Relaxed structures from a DFT study of In on Sb's site in Sb2S3 (Pnma)

They can include metastable forms and reference structures, such as a clean host or a free molecule. Learned potentials proposed many of the starting structures, and made any amorphous part.

A periodic cell (InS36Sb23, charge -2), relaxed in HSE06:
60
Lattice="0 0 -11.2231 0 -11.4668 0 -11.522 0 0" pbc="T T T"
In -0.003 -10.655 -10.959
Sb -9.703 -7.01 -10.643
Sb -1.835 -7.003 -10.628
Sb -5.759 -6.826 -10.325
S -9.581 -1.437 -10.085
S -5.78 -1.442 -10.143
S -1.978 -1.418 -10.086
S -5.766 -9.092 -9.464
S -9.51 -9.089 -9.407
S -2.004 -9.097 -9.421
Sb -7.664 -2.581 -8.906
Sb -3.891 -2.575 -8.922
Sb -0.02 -2.516 -8.91
S -0.004 -6.241 -8.824
S -3.886 -6.15 -8.719
S -7.625 -6.133 -8.719
Sb -11.512 -8.181 -7.289
Sb -7.675 -8.137 -7.278
Sb -3.829 -8.148 -7.26
S -7.658 -0.601 -7.341
S -3.879 -0.603 -7.342
S -0.008 -0.558 -7.341
S -9.595 -3.446 -6.584
S -1.921 -3.448 -6.582
S -5.755 -3.465 -6.51
S -9.617 -7.133 -5.978
S -1.886 -7.131 -5.975
S -5.738 -7.128 -5.878
Sb -9.605 -1.199 -5.619
Sb -5.766 -1.179 -5.606
Sb -1.932 -1.2 -5.62
Sb -7.657 -4.561 -4.85
Sb -3.846 -4.56 -4.857
Sb -11.512 -4.569 -4.829
S -7.676 -9.997 -4.628
S -3.895 -9.998 -4.627
S -0.027 -10.107 -4.529
S -11.52 -2.304 -3.879
S -7.703 -2.317 -3.856
S -3.817 -2.319 -3.853
Sb -5.788 -8.923 -3.394
Sb -1.955 -9.059 -3.256
Sb -9.616 -9.069 -3.245
S -9.606 -5.174 -3.086
S -5.753 -5.162 -3.095
S -1.893 -5.172 -3.085
S -9.482 -11.045 -1.813
S -2.056 -11.023 -1.811
S -5.767 -10.903 -1.79
Sb -9.584 -3.174 -1.598
Sb -5.743 -3.16 -1.598
Sb -1.899 -3.17 -1.605
S -7.726 -8.038 -1.067
S -3.814 -8.031 -1.055
S -0.001 -8.036 -0.943
S -11.503 -4.21 -0.299
S -7.656 -4.228 -0.337
S -3.825 -4.226 -0.337
Sb -7.711 -10.277 -0.12
Sb -3.821 -10.27 -0.111

A periodic cell (InS36Sb23, charge -1, net moment 1 μB), relaxed in HSE06:
60
Lattice="0 0 -11.2231 0 -11.4668 0 -11.522 0 0" pbc="T T T"
In -0.001 -10.338 -11.151
Sb -9.671 -6.988 -10.603
Sb -1.859 -6.982 -10.584
Sb -5.757 -6.87 -10.35
S -9.636 -1.404 -10.121
S -5.783 -1.443 -10.126
S -1.933 -1.411 -10.12
S -9.604 -9.162 -9.488
S -1.912 -9.168 -9.497
S -5.763 -9.13 -9.454
Sb -7.707 -2.521 -8.892
Sb -3.857 -2.523 -8.891
Sb -0.019 -2.502 -8.902
S -0.002 -6.267 -8.795
S -7.648 -6.212 -8.717
S -3.857 -6.229 -8.717
S -7.686 -0.554 -7.34
S -3.856 -0.556 -7.34
S -0.01 -0.547 -7.33
Sb -11.507 -8.206 -7.247
Sb -7.671 -8.187 -7.233
Sb -3.824 -8.201 -7.214
S -9.596 -3.43 -6.576
S -5.762 -3.427 -6.573
S -1.924 -3.431 -6.577
S -9.606 -7.156 -5.951
S -5.739 -7.191 -5.893
S -1.89 -7.16 -5.946
Sb -9.616 -1.187 -5.605
Sb -5.77 -1.172 -5.613
Sb -1.922 -1.188 -5.606
Sb -7.671 -4.546 -4.853
Sb -3.833 -4.545 -4.855
Sb -11.513 -4.559 -4.843
S -7.691 -10.027 -4.561
S -3.869 -10.03 -4.558
S -0.022 -10.075 -4.516
S -7.689 -2.308 -3.867
S -3.836 -2.307 -3.867
S 0 -2.304 -3.878
Sb -5.784 -8.958 -3.332
Sb -9.622 -9.033 -3.234
Sb -1.941 -9.032 -3.239
S -9.596 -5.18 -3.108
S -5.753 -5.172 -3.11
S -1.908 -5.178 -3.109
S -5.768 -10.934 -1.755
S -9.574 -10.999 -1.732
S -1.96 -10.991 -1.729
Sb -9.587 -3.194 -1.592
Sb -5.745 -3.189 -1.589
Sb -1.903 -3.195 -1.592
S -7.712 -8.066 -1.021
S -3.82 -8.065 -1.013
S -11.517 -7.946 -1.012
S -3.82 -4.252 -0.329
S -11.504 -4.24 -0.31
S -7.666 -4.249 -0.328
Sb -7.703 -10.302 -0.053
Sb -3.828 -10.3 -0.048

A periodic cell (InS36Sb23), relaxed in DD-RSH-CAM:
60
Lattice="0 0 -11.2231 0 -11.4668 0 -11.522 0 0" pbc="T T T"
Sb -7.687 -10.318 -11.219
Sb -3.785 -10.318 -11.208
Sb -9.591 -6.916 -10.554
Sb -1.863 -6.916 -10.564
Sb -5.726 -6.953 -10.409
S -5.802 -1.478 -10.128
S -1.963 -1.468 -10.129
S -9.655 -1.437 -10.137
S -9.687 -9.219 -9.614
S -1.786 -9.218 -9.62
S -5.744 -9.202 -9.454
Sb -3.88 -2.554 -8.867
Sb -7.73 -2.531 -8.879
Sb -0.036 -2.539 -8.892
S -11.498 -6.29 -8.776
S -7.672 -6.321 -8.722
S -3.8 -6.335 -8.72
S -7.719 -0.558 -7.343
S -3.866 -0.569 -7.344
S -0.029 -0.567 -7.335
Sb -7.649 -8.28 -7.183
Sb -3.807 -8.29 -7.173
Sb -11.487 -8.239 -7.194
S -9.619 -3.451 -6.568
S -1.938 -3.452 -6.576
S -5.787 -3.443 -6.597
S -5.722 -7.25 -5.923
S -9.569 -7.191 -5.921
S -1.884 -7.195 -5.922
Sb -9.643 -1.198 -5.607
Sb -5.799 -1.205 -5.61
Sb -1.958 -1.202 -5.61
Sb -7.699 -4.553 -4.836
Sb -3.843 -4.557 -4.83
Sb -0.009 -4.552 -4.829
S -7.689 -10.063 -4.518
S -3.82 -10.079 -4.509
S -11.521 -10.041 -4.532
S -7.691 -2.31 -3.861
S -3.873 -2.308 -3.871
S -0.02 -2.307 -3.854
Sb -9.6 -8.979 -3.269
Sb -1.917 -8.989 -3.266
Sb -5.758 -9.015 -3.239
S -9.604 -5.177 -3.099
S -5.768 -5.208 -3.101
S -1.939 -5.173 -3.098
S -9.641 -10.952 -1.683
S -5.744 -10.984 -1.725
S -1.841 -10.958 -1.663
Sb -9.59 -3.189 -1.571
Sb -5.76 -3.236 -1.564
Sb -1.932 -3.189 -1.558
S -11.496 -7.681 -1.166
S -7.655 -8.079 -0.996
S -3.827 -8.08 -0.989
S -7.685 -4.293 -0.307
S -3.83 -4.3 -0.302
S -11.519 -4.23 -0.296
In -11.491 -9.963 -0.172

A periodic cell (InS36Sb23, charge -2), relaxed in DD-RSH-CAM:
60
Lattice="0 0 -11.2231 0 -11.4668 0 -11.522 0 0" pbc="T T T"
In -0.003 -10.654 -10.964
Sb -9.701 -7.007 -10.64
Sb -1.836 -7 -10.626
Sb -5.759 -6.826 -10.333
S -5.781 -1.435 -10.152
S -9.59 -1.425 -10.088
S -1.971 -1.405 -10.09
S -5.766 -9.095 -9.465
S -9.516 -9.097 -9.408
S -1.996 -9.104 -9.423
Sb -7.662 -2.581 -8.913
Sb -3.895 -2.574 -8.93
Sb -0.022 -2.516 -8.914
S -0.004 -6.239 -8.822
S -3.883 -6.154 -8.721
S -7.628 -6.135 -8.723
Sb -11.512 -8.184 -7.286
Sb -3.827 -8.155 -7.259
Sb -7.676 -8.142 -7.279
S -7.658 -0.599 -7.343
S -3.88 -0.601 -7.344
S -0.008 -0.556 -7.341
S -1.921 -3.451 -6.583
S -9.594 -3.449 -6.584
S -5.754 -3.469 -6.508
S -9.616 -7.133 -5.974
S -1.887 -7.131 -5.972
S -5.737 -7.128 -5.879
Sb -9.604 -1.198 -5.619
Sb -5.767 -1.179 -5.604
Sb -1.933 -1.199 -5.62
Sb -3.846 -4.561 -4.855
Sb -11.512 -4.57 -4.83
Sb -7.656 -4.562 -4.849
S -7.677 -9.999 -4.629
S -3.896 -10.001 -4.629
S -0.029 -10.108 -4.533
S -11.519 -2.301 -3.878
S -7.704 -2.315 -3.852
S -3.816 -2.317 -3.848
Sb -5.789 -8.92 -3.398
Sb -1.954 -9.055 -3.257
Sb -9.618 -9.066 -3.246
S -9.605 -5.175 -3.083
S -5.752 -5.164 -3.091
S -1.891 -5.173 -3.082
S -9.492 -11.044 -1.808
S -2.047 -11.02 -1.806
S -5.767 -10.905 -1.79
Sb -9.585 -3.172 -1.596
Sb -5.742 -3.157 -1.596
Sb -1.896 -3.166 -1.603
S -7.725 -8.036 -1.067
S -3.815 -8.03 -1.055
S -0.001 -8.041 -0.945
S -11.503 -4.215 -0.293
S -7.656 -4.231 -0.333
S -3.824 -4.229 -0.333
Sb -7.709 -10.278 -0.117
Sb -3.823 -10.272 -0.107

A periodic cell (InS36Sb23, charge -1, net moment 1 μB), relaxed in DD-RSH-CAM:
60
Lattice="0 0 -11.2231 0 -11.4668 0 -11.522 0 0" pbc="T T T"
In -0.001 -10.348 -11.147
Sb -9.671 -6.987 -10.603
Sb -1.858 -6.981 -10.584
Sb -5.757 -6.87 -10.357
S -9.644 -1.392 -10.125
S -5.784 -1.439 -10.13
S -1.93 -1.4 -10.124
S -9.606 -9.167 -9.488
S -1.909 -9.173 -9.496
S -5.763 -9.134 -9.455
Sb -7.708 -2.521 -8.895
Sb -3.858 -2.523 -8.894
Sb -0.02 -2.502 -8.907
S -0.001 -6.264 -8.793
S -7.65 -6.211 -8.719
S -3.855 -6.23 -8.718
S -7.686 -0.552 -7.341
S -3.856 -0.554 -7.341
S -0.01 -0.546 -7.329
Sb -11.506 -8.209 -7.245
Sb -7.67 -8.19 -7.232
Sb -3.824 -8.205 -7.213
S -9.595 -3.433 -6.576
S -5.762 -3.431 -6.574
S -1.924 -3.434 -6.578
S -9.604 -7.155 -5.947
S -5.738 -7.189 -5.89
S -1.89 -7.158 -5.943
Sb -9.616 -1.186 -5.604
Sb -5.77 -1.172 -5.612
Sb -1.923 -1.187 -5.604
Sb -7.67 -4.548 -4.853
Sb -3.834 -4.547 -4.856
Sb -11.512 -4.56 -4.845
S -7.692 -10.029 -4.564
S -3.87 -10.033 -4.561
S -0.022 -10.076 -4.519
S -7.688 -2.306 -3.864
S -3.837 -2.305 -3.864
S 0 -2.302 -3.876
Sb -5.785 -8.956 -3.335
Sb -9.624 -9.03 -3.233
Sb -1.94 -9.029 -3.239
S -9.596 -5.181 -3.106
S -5.753 -5.174 -3.107
S -1.907 -5.179 -3.107
S -5.767 -10.936 -1.757
S -9.576 -11.001 -1.732
S -1.957 -10.993 -1.729
Sb -9.586 -3.191 -1.591
Sb -5.744 -3.185 -1.587
Sb -1.901 -3.192 -1.591
S -7.711 -8.063 -1.022
S -3.821 -8.062 -1.014
S -11.517 -7.95 -1.014
S -3.819 -4.252 -0.323
S -11.503 -4.242 -0.305
S -7.665 -4.249 -0.322
Sb -7.702 -10.303 -0.051
Sb -3.83 -10.301 -0.046
